First-principles data

formula & symmetry & system & theory & remark & result & expt. \\
\hline
ordered Na0.5Li0.5SbSe2(010) surface & Cm & thickness t = 8.6 Å & SCAN & doubtful: it includes the strain energy of another functional's geometry & surface energy γ 0.24 J m⁻² & - \\
ordered AlP0.5As0.5 & R3m & neutral Al on the As site (Al_As), 28-atom supercell under +1.2% (0001) biaxial strain ({111} of the parent cubic lattice) & PBEsol0 & doubtful & calculated widest band gap in the vicinity of the Fermi level 1.222 eV & - \\
La6TiVO12 & P-62m & - & GGA-PBEsol & doubtful: two programs disagree under PBEsol & largest on-site spin moment 1.630 μ_B & - \\
Ag2TaSbO6 & R-3 & - & GGA-PBE & - & hole effective mass (harmonic mean over directions) 1.915 m₀; GH 80.59 GPa; aggregate Young's modulus Y (VRH) 209.3 GPa; highest phonon frequency at q = 0 for the cell used in the calculation 819.5 cm^-1; isotropic Poisson ratio (VRH) 0.299; vL (polycrystal) 5.828 km/s & - \\
Cr2MoB12 & Immm & - & GGA-PBEsol & - & average distance from Mo to its 12 nearest neighbors 2.231 Å & - \\
w-boron nitride & P6_3mc & - & SCAN & - & calculated widest band gap in the vicinity of the Fermi level 5.704 eV; calculated energy separation between the highest filled and lowest empty states 5.704 eV & BN (hexagonal, P63/mmc): band gap 6.4 eV (approximate) \\
KFeCl3(001) surface & Pnma & thickness t = 7.1 Å & GGA-PBEsol & - & electron affinity χ 3.89 eV & - \\
Nb2CN & Imm2 & - & GGA-PBEsol & - & DOS near EF (about ±0.2 eV) 0.519 states/eV per atom; average electron speed at the Fermi level 3.373 10⁵ m/s & - \\
Ba2TiNbO6 & Fm-3m & - & MACE-MPA-0 (machine-learned potential) & - & mean atomic volume 13.8 A^3/atom & - \\
ordered Cd0.5Zn0.5Se0.5Te0.5 & R3m & - & GGA-PBEsol & - & unit cell dimension a 4.289 Å; cell length c 20.98 Å; calculated density 5.728 g/cm^3; mean nearest-neighbor separation 2.533 Å; average distance from Te to its 4 nearest neighbors 2.666 Å & - \\
CrSn2 & P6_222 & - & GGA-PBEsol & - & calculated energy band gap 0.00 eV & - \\
ordered MoS0.5SeTe0.5 & P2_1/m & isolated sheet, 2 layers thick & GGA-PBE & - & VBM depth below vacuum 5.18 eV & - \\
manganese thiochromite & Fd-3m & neutral Cr on the Mn site (Cr_Mn), 28-atom simulation cell & GGA-PBE & - & net spin magnetization integrated over the cell 5 μ_B; largest on-site spin moment 4.174 μ_B & - \\
InCu3O2 & R-3m & neutral In-site vacancy (V_In), 24-atom cell, μi = μi(pure element) & revPBE & - & formation enthalpy 0.72 eV & - \\
3C-SiC & F-43m & - & GGA-PBEsol & - & GH 185.4 GPa; aggregate Young's modulus Y (VRH) 435.4 GPa; isotropic Poisson ratio (VRH) 0.174; vL (polycrystal) 12.11 km/s; transverse acoustic velocity vT in polycrystalline form 7.609 km/s; elastic-constant Debye temperature TD 1143 K & shear modulus 192 GPa (zinc blende (3C, beta), quoted earlier experiment), Young's modulus 480 GPa (β (3C), single crystal, whiskers, along whisker axis), Poisson's ratio 0.2 (chemical vapour deposited), longitudinal speed of sound 11.2 km/s (cubic), Debye temperature 1200 K (3C, 300 K); SiC (phase not stated): transverse speed of sound 7.2 km/s (ceramic, armour-grade tile, density 3.155 g/cm3, ultrasonic) \\
In3GaAs2Sb2 & P-4m2 & neutral Sb vacancy, 32-atom cell, from the pure elements & GGA-PBE & - & formation enthalpy 2.22 eV & - \\